Simulation summary

Task: estimate the LAK result for zinc-blende AlSb (remark: without LO-TO splitting).
Answer: highest zone-center phonon frequency 317 cm⁻¹
In experiments on it, the highest zone-centre phonon is 319 cm⁻¹ (infrared reststrahlen reflectivity).

Q: What does r2SCAN+rVV10 give for La2Hf2O7 pyrochlore (remark: without LO-TO splitting)?
A: The highest zone-center phonon frequency is 762 cm⁻¹.
When it is measured, the highest zone-centre phonon is 755 cm⁻¹ (pyrochlore, powder, highest Raman-active mode, F2g, Raman spectroscopy).

Q: What does rVV10 give for rock-salt MgS (Fm-3m) (remark: without LO-TO splitting)?
A: The highest zone-center phonon frequency is 216 cm⁻¹.
In experiments on it, the highest zone-centre phonon is 240 cm⁻¹ (infrared spectroscopy).

Q: What does optB86b-vdW give for Mg3Al2Si3O12 (Ia-3d) (remark: without LO-TO splitting)?
A: The highest zone-center phonon frequency is 1033 cm⁻¹.

Q: What does PET-MAD, harmonic, on a structure that the potential relaxed and DFT didn't give for cubic ZrO2 (remark: without LO-TO splitting)?
A: The highest zone-center phonon frequency is 577 cm⁻¹.
As measured, ZrO2 (monoclinic, P21/c) has a highest zone-centre phonon of 757 cm⁻¹ (highest Raman-active mode, Raman spectroscopy).

Q: What does r2SCAN+rVV10 give for SrFe12O19 (P63/mmc) (remark: without LO-TO splitting)?
A: The highest zone-center phonon frequency is 708 cm⁻¹.
Experimentally, SrFe12O19 (hexagonal M-type hexaferrite, P63/mmc) has a highest zone-centre phonon of 734 cm⁻¹ (film, 300 K, Raman).

Q: What does rVV10 give for pyrophanite (MnTiO3) (remark: without LO-TO splitting)?
A: The highest zone-center phonon frequency is 616 cm⁻¹.
Experiment gives MnTiO3 (R-3) a highest zone-centre phonon of 684 cm⁻¹ (ilmenite, ceramic, 300 K, Raman spectroscopy).

Task: estimate the DFT (PBE) result for CoSb3 (Im-3) (remark: without LO-TO splitting).
Answer: highest zone-center phonon frequency 258 cm⁻¹
In experiments on CoSb3 (Im-3), the highest zone-centre phonon is 275 cm⁻¹ (skutterudite, highest infrared-active F_u mode, far-infrared spectroscopy).

Task: estimate the r2SCAN meta-GGA result for 3C-GaP (remark: without LO-TO splitting).
Answer: highest zone-center phonon frequency 360 cm⁻¹
In experiments on it, the highest zone-centre phonon is 367 cm⁻¹ (zinc blende, Raman spectroscopy).

Q: What does rev-vdW-DF2 give for inverse spinel NiFe2O4 (Imma) (remark: without LO-TO splitting)?
A: The highest zone-center phonon frequency is 611 cm⁻¹.
In the lab, NiFe2O4 (alloy, Fd-3m) shows a highest zone-centre phonon of 705 cm⁻¹ (295 K, polarized Raman).

Task: estimate the AM05 result for rock-salt AgBr (Fm-3m, cubic) (remark: without LO-TO splitting).
Answer: highest zone-center phonon frequency 77 cm⁻¹
Experiment gives AgBr (Fm-3m) a highest zone-centre phonon of 85 cm⁻¹ (25 K, far-infrared reflection).

Q: What does LAK give for pyrochlore Y2Ti2O7 (Fd-3m) (remark: without LO-TO splitting)?
A: The highest zone-center phonon frequency is 776 cm⁻¹.